formula	symmetry	system	theory	remark	highest Γ-point phonon frequency [cm⁻¹]	measured
BSiPN4	R3	(10-10) plane strained biaxially by +4.5%, remaining dimensions unchanged	PBEsol	without LO-TO splitting	1179	-
SnMg4SiO8	F-43m	-	PET-OMAD-S (machine-learned potential)	without LO-TO splitting	774	-
Al3GaAs3Sb	P3m1	(0001) plane strained biaxially by +1.2%	HSE06	without LO-TO splitting	374	-
LiRbH2Cl4	I422	-	SevenNet-0 (machine-learned potential)	without LO-TO splitting	854	-
MgAg2SiS4	I-4	-	PBEsol	without LO-TO splitting	488	-
AgHg2TlTe4	I-42m	-	PET-OMat-S+D3(BJ) (machine-learned potential)	without LO-TO splitting	144	-
C16 Zr2Ni	I4/mcm	-	PET-OMat-S (machine-learned potential)	without LO-TO splitting	205	-
Co2RhTi	I4/mmm	P = 4.5 GPa	HISS	without LO-TO splitting	283	-
CdHgSe2	Cm	+1.5% biaxial strain in the (001) plane, other dimensions held	PBEsol	without LO-TO splitting	172	-
ZnAuZr2	P4/mmm	-	HSE06	without LO-TO splitting	175	-
Hg4CdSe3Te2	Imm2	(001) plane strained biaxially by -0.8%	PET-OMat-S (machine-learned potential)	without LO-TO splitting	159	-
indium orthotantalate (InTaO4)	Cmmm	-	PBEsol	without LO-TO splitting	794	InTaO4 (P2/c): highest zone-centre phonon 829 cm⁻¹ (powder, Raman scattering)
AgTi	Pmma	(010) plane strained biaxially by -2.4%	PBEsol	without LO-TO splitting	228	-
MnRhCoSi	F-43m	-	PBEsol	without LO-TO splitting	288	-
Zn2Mg3Se5	I-4m2	-	r2SCAN	without LO-TO splitting	345	-
Al2Sr2O5	C2/m	-	PBEsol	without LO-TO splitting	733	-